Calculated properties

crystal  symmetry  system  theory  remark  result  measured
Zn3Ga2Se6  P3m1  -  r²SCAN+rVV10  -  shear modulus 21 GPa; Young's modulus (Y) 57 GPa  -
(112̄1) Al₃SiCN₃ surface  P3m1  -  DFT (r2SCAN)  may be polar  surface energy σ 2.98 J/m2  -
WMnPt₆  P4/mmm  compare: mixture  DFT (LDA)  -  V_LDA 14.49 Å^3/atom; E_f (LDA) -0.228 eV atom⁻¹; maximum local magnetic moment (LDA) 3.32 Bohr magnetons  -
GdZn  Pm-3m  -  DFT (r2SCAN)  -  magnetic moment 3.87 μB per atom  saturation moment per atom = 3.35 μB (CsCl type)
Sr₃SnV₁₂O₃₂  Cm  -  r²SCAN+U  -  shear modulus 30 GPa; Young's modulus (Y) 75 GPa  -
Ca5Si2N6  C2/c  -  DFT (r2SCAN)  -  magnetic moment 0.00 μB per atom  -
ordered CdSn₀.₅Si₀.₅P₂  I4̄  -  hybrid DFT (HSE06)  -  formation energy -0.21 eV atom⁻¹  -
(110) Ti₂Co₇ surface  Fmmm  -  DFT (r2SCAN)  -  surface energy σ 2.31 J/m2  -
(110) Ta₁₁RuSi₂₄ surface  C2  -  DFT (r2SCAN)  -  surface energy σ 2.08 J/m2  -
La2NiPt  Amm2  -  DFT (r2SCAN)  -  density 9.13 g cm⁻³; E_compound − E_competing phases 8 meV/atom; E_coh 5.31 eV atom⁻¹; total DOS at the Fermi energy 0.76 per eV per atom  -
Zr₅Al₃  I4/mcm  -  DFT (r2SCAN)  -  mean atomic volume 20.7 Å^3/atom  -
ordered Ta₁.₅Nb₀.₅Co  Fmm2  -  DFT (r2SCAN)  -  shear modulus 78 GPa; Young's modulus (Y) 210 GPa  -
(010) Bi₁₆Mg₇PdO₄₈ surface  Fmmm  -  DFT (r2SCAN)  -  surface energy σ 0.91 J/m2  -
ordered Cd₀.₅Zn₀.₅SiP₂  I4̄  Sn replacing P  r²SCAN, against HSE06's band edges  -  donor ionization energy ΔED from the conduction band edge 1.45 eV; acceptor ionisation energy (EA − EV) 1.28 eV; depth of the defect's deepest level from the nearer band edge 0.85 eV  -
Mg₃PaN₄  P2/c  -  DFT (r2SCAN)  -  density 6.28 g cm⁻³; E_compound − E_competing phases 115 meV/atom; E_coh 4.98 eV atom⁻¹; total DOS at the Fermi energy 0.29 per eV per atom  -
KPtGe2  Cmcm  -  DFT (r2SCAN)  -  magnetic moment 0.00 μB per atom  -
(111) Zr₃Cd₃N surface  Fd3̄m  -  r²SCAN+rVV10  -  surface energy σ 1.58 J/m2  -
(110) Li₄TaO₅ surface  I4/m  -  DFT (PBEsol)  -  surface energy σ 0.50 J/m2  -
CsPbIBr2  Pnma  -  DFT (r2SCAN)  -  compression modulus 14 GPa  -
Ba₁₂Ru₃WO₂₈  P1̄  -  DFT (r2SCAN)  -  formation energy -2.16 eV atom⁻¹  -
SrAuGa  P2₁3  -  r²SCAN+rVV10  -  compression modulus 59 GPa  -
SrW2O6  Pnma  -  hybrid DFT (HSE06)  -  mean atomic volume 13.2 Å^3/atom  -
La₄SiO₂  R3̄m  -  DFT (r2SCAN)  -  shear modulus 18 GPa; Young's modulus (Y) 49 GPa  -
tungsten mononitride  Fm3̄m  -  DFT (r2SCAN)  -  mean atomic volume 10.2 Å^3/atom  WN (P-6m2): volume = 10.23 Å³/atom (diffraction)